Simulation summary

Task: estimate the HISS result for VSb2 (space group I4/mcm) (-3% biaxial strain in the (110) plane).
Answer: atomic volume 18.4 Å3/atom
In the lab, unstrained VSb2 (I4/mcm) shows a volume of 20.18 Å³/atom (293 K, diffraction).

Q: What does MACE-MPA-0 (machine-learned potential) give for L12 MgPt$_3$?
A: The atomic volume is 15.5 Å3/atom.
Measurements on MgPt3 (P4/mmm) find a volume of 14.00 Å³/atom (diffraction).

Q: What does HSE06 give for Ir3Si2 (space group C2/m)?
A: The atomic volume is 14.0 Å3/atom.

Task: estimate the GFN1-xTB (tight binding) result for Al$_4$InPAs$_4$ (space group Imm2).
Answer: atomic volume 22.5 Å3/atom

Task: estimate the PBEsol result for Na2Ga2OSe3 (space group C2).
Answer: atomic volume 22.1 Å3/atom

Q: What does PET-OMAD-S+D3(BJ) (machine-learned potential) give for CdHgMg5S7 (space group R3m)?
A: The atomic volume is 22.5 Å3/atom.

Q: What does PET-OMAD-S (machine-learned potential) give for AgScS$_2$ (space group P-3m1)?
A: The atomic volume is 18.4 Å3/atom.

Task: estimate the HSE06 result for NaCsS$_2$ (space group Imm2).
Answer: atomic volume 38.2 Å3/atom

Task: estimate the PBEsol result for AlGa$_3$InAs$_5$ (space group Imm2).
Answer: atomic volume 23.7 Å3/atom

Q: What does PBEsol give for AgAlSe2 (space group P3m1) (+0.75% uniaxial strain along [1-100])?
A: The atomic volume is 21.0 Å3/atom.
Experiment gives unstrained AgAlSe2 (I-42d) a volume of 23.83 Å³/atom (diffraction).

Task: estimate the rMS-RPBEl result for PbTe2 (space group I4/mcm).
Answer: atomic volume 33.6 Å3/atom

Q: What does r2SCAN give for Co$_3$RuSc$_2$ (space group R-3m)?
A: The atomic volume is 14.5 Å3/atom.

Q: What does EAM (force field) give for PdCo$_3$Ni$_2$ (space group P-6m2)?
A: The atomic volume is 11.8 Å3/atom.

Task: estimate the PET-MAD-S 1.6 (machine-learned potential) result for Sn$_2$Pd (space group Pnnm).
Answer: atomic volume 22.8 Å3/atom
Experiment gives Sn2Pd (I41/acd) a volume of 21.37 Å³/atom (diffraction).

Task: estimate the LC-ωPBE result for Sn$_2$Pb$_3$S$_2$Se$_3$ (space group R3m).
Answer: atomic volume 27.7 Å3/atom

Q: What does PBE0 give for YTlSnI6 (space group P312)?
A: The atomic volume is 46.9 Å3/atom.

Q: What does PBEsol give for Fe$_3$Si (triiron silicide) (space group I4/mmm)?
A: The atomic volume is 10.6 Å3/atom.
Experimentally, Fe3Si (Fm-3m) has a volume of 11.34 Å³/atom (diffraction).

Q: What does PBEsol give for InBN$_2$ (space group P-4m2)?
A: The atomic volume is 9.9 Å3/atom.

Q: What does r2SCAN give for SnZn$_2$S$_4$ (space group I-42m)?
A: The atomic volume is 22.5 Å3/atom.

Task: estimate the PET-OMAD-S (machine-learned potential) result for GaAl2N3 (space group I4/mmm) (-1.6% biaxial strain in the (001) plane).
Answer: atomic volume 8.5 Å3/atom

Q: What does MACE-MPA-0 (machine-learned potential) give for AgPd$_3$Ta$_2$ (space group P4mm)?
A: The atomic volume is 16.4 Å3/atom.

Task: estimate the LDA result for Co$_2$CaSiP (space group I4mm).
Answer: atomic volume 13.5 Å3/atom

Q: What does SevenNet-l3i5 (machine-learned potential) give for Zn$_3$HgOTe$_3$ (space group R3m)?
A: The atomic volume is 26.7 Å3/atom.

Task: estimate the PET-MAD-S 1.6+D3(BJ) (machine-learned potential) result for B$_2$ClBr$_5$ (space group Pm) (at a pressure of 4 GPa).
Answer: atomic volume 23.2 Å3/atom

Task: estimate the PBEsol result for YPdIn (space group P-62m).
Answer: atomic volume 21.1 Å3/atom

Q: What does N12 give for Hg$_3$ZnTe$_4$ (space group Amm2)?
A: The atomic volume is 33.5 Å3/atom.

Task: estimate the SevenNet-0 (machine-learned potential) result for Mg2CdZnO4 (space group P-4m2) (+0.5% uniaxial strain along [001]).
Answer: atomic volume 13.4 Å3/atom

Q: What does HSE06 give for Ti2MoC2Si (space group P-6m2)?
A: The atomic volume is 11.7 Å3/atom.

Q: What does LDA give for Si$_2$CGe (space group Fmm2) (-2.4% [001] uniaxial strain)?
A: The atomic volume is 16.0 Å3/atom.

Task: estimate the PBEsol result for Ag$_4$CaSr (space group Cm).
Answer: atomic volume 23.4 Å3/atom

Task: estimate the MS-PBEl result for Al$_2$CuNiRu$_2$Ti$_2$ (space group P-4m2).
Answer: atomic volume 13.6 Å3/atom

Task: estimate the AM05 result for Ga$_3$ZnCa (space group I-4m2).
Answer: atomic volume 18.8 Å3/atom